DFT results

* InScS2Te (Imm2): DFT-PBE bulk modulus 12 GPa
* RbGa3 (I-4m2), -1.2% biaxial strain in the (100) plane: HSE06@PBE (remark: doubtful: the k-points may have missed a band edge, or a crossing of bands) calculated smallest direct gap 0.648 eV
* TiO2(B) (C2/m), +1.5% uniaxial strain along [010], other dimensions held: GFN1-xTB (tight binding) (remark: doubtful) electron effective mass 2.57 electron masses; vs lab value: unstrained TiO2 (anatase, I41/amd): electron mass = 1 m_e (smallest effective mass, slightly oxygen-deficient)
* In4TeSe2S (P3m1): MACE-MPA-0+D3(BJ) (machine-learned potential) bulk modulus 25 GPa
* copper gallium iodide CuGaI4 (I-4), +0.75% (001) biaxial strain: GLLB-SC electron effective mass 0.79 electron masses
* indium gallium arsenide InGa2As3 (P63mc): HSE03 calculated smallest direct gap 0.522 eV
* GaN5O14 (I-4): PET-OMat-S+D3(BJ) (machine-learned potential) volume 13.4 Å³ per atom; vs lab value: GaN5O14 (C2): volume = 12.78 Å³/atom (173 K, diffraction)
* zirconium chromium nitride ZrCrN2 (P4/mmm): MS2 formation energy -1.23 eV per atom
* Mg-Cu compound Mg2Cu (Fddd), +1% [010] uniaxial strain: EAM (force field) (remark: doubtful: it relaxed to a cell whose proportions differ from the given one's by over 8%) energy relative to the unstrained cell 0.289 meV/atom, uniaxial stress, positive in tension 0.470 GPa
* GeBiSbSe4 (R3m): rev-vdW-DF2 volume 26.5 Å³ per atom
* PtHfS2Se2 (P3m1), +2% [1-100] uniaxial strain, lateral dimensions fixed: r2SCAN+D3(BJ) (remark: doubtful: the result may have an error that comes from the set-up or the analysis) electron effective mass 0.56 electron masses
* HfSeO, freestanding sheet, +0.5% in-plane biaxial strain: CHGNet 0.3.0+D3(BJ) (machine-learned potential) (remark: without LO-TO splitting) highest zone-center phonon 429 cm⁻¹
* trigonal elemental selenium, +2% (0001) biaxial strain: MACE-MPA-0+D3(BJ) (machine-learned potential) volume 29.5 Å³ per atom; vs lab value: unstrained Se (P3221): volume = 27.10 Å³/atom (diffraction)
* lanthanum scandium aluminum nitride LaSc4Al2N7 (I4mm): DFT-PBE volume 12.0 Å³ per atom
* HgSrPI (Pmm2): r2SCAN+D3(BJ)-ATM elastic Debye temperature 173.4 K
* shandite-type Sn2Co3S2, +1% (0001) biaxial strain, out-of-plane dimension fixed: DFT-PBE magnetic moment 0.14 μB per atom; vs lab value: unstrained Sn2Co3S2 (R-3m): saturation moment per atom = 0.1314 μB (single crystal, magnetisation)
* SnCu2GeO6 (R3), P = 4 GPa: DFT-PBEsol calculated band gap 0.00 eV
* Ni-Pt compound NiPt (R-3m): DFT-PBEsol density of states within about 0.2 eV of the Fermi level 1.473 states/eV per atom, mean Fermi velocity 3.345 10⁵ m/s, spin polarisation near the Fermi level -63.97 %, largest spin moment on one atom 0.775 μB; vs lab value: Ni0.5Pt0.5 (alloy, Fm-3m): ordered moment = 0.28 μB (for Ni, magnetic diffuse neutron scattering)
* BiCuPCl (R3m), P = 1 GPa: DFT-PBE volume 26.1 Å³ per atom
* CaSrTi2O6 (Fm-3m): revPBE (remark: doubtful: it includes the strain energy of another functional's geometry) formation energy -2.90 eV per atom
* Ga4PAs3 (Pmm2): DFT-PBEsol shear modulus (Hill average) 45.71 GPa, Young's modulus (Hill average) 113.5 GPa, Poisson's ratio (Hill average) 0.242, Vickers hardness (empirical estimate) 6.903 GPa, longitudinal speed of sound in a polycrystal 5.159 km/s
* manganese disulphide (Pnnm), -1.5% [100] uniaxial strain: AM05 volume 13.3 Å³ per atom; vs lab value: unstrained MnS2 (Pa-3): volume = 18.76 Å³/atom (diffraction)
* hafnium titanium niobium silicide HfTiNb2Si4 (Pm), +1.5% (100) biaxial strain, out-of-plane dimension fixed: rev-vdW-DF2 density of states within about 0.2 eV of the Fermi level 0.517 states/eV per atom
* Al2PAs (Cm): GFN1-xTB (tight binding) shear modulus (Hill average) 33.66 GPa, Young's modulus (Hill average) 86.79 GPa, Poisson's ratio (Hill average) 0.289, Vickers hardness (empirical estimate) 5.082 GPa, longitudinal speed of sound in a polycrystal 6.058 km/s, transverse speed of sound in a polycrystal 3.298 km/s
* Ag-Au-Sn compound Ag3Au3Sn2 (P-6m2), lattice parameters set to Ag3Cu3Sn2 values: DFT-PBEsol calculated band gap 0.00 eV
* wurtz-stannite SnCdLi2S4, +3.6% (001) biaxial strain: DFT (LDA) hole mass (harmonic mean over directions) 0.540 m_e
* BiK2SbS4 (C2/m), lattice parameters set to Tl2BiSbS4 values: DFT-PBEsol mean distance to the nearest neighbour 2.857 Å, mean distance from the K site to its 6 nearest neighbours 3.121 Å
* CsCl-type RhMn: DFT-PBEsol spin polarisation near the Fermi level 75.77 %, shear modulus (Hill average) 94.89 GPa, Young's modulus (Hill average) 246.8 GPa, elastic constant C11 290.4 GPa, elastic constant C12 164.2 GPa, elastic constant C44 124.7 GPa
* lutetium yttrium aluminum oxide LuYAl2O6 (Pmma), 33% unlike-species pairs, Pmma ordering: DFT-PBE formation energy -3.29 eV per atom
* double perovskite NbScBa2O6: RPBE lowest optical phonon at the zone centre (negative if imaginary) 107.2 cm⁻¹
* BaTiO3 (Amm2): DFT-PBE volume 13.5 Å³ per atom; vs lab value: volume = 12.85 Å³/atom (diffraction)
* indium gallium oxide InGaO3 (R3c), +1.6% [11-20] uniaxial strain: DFT-PBEsol (remark: without LO-TO splitting) highest zone-center phonon 626 cm⁻¹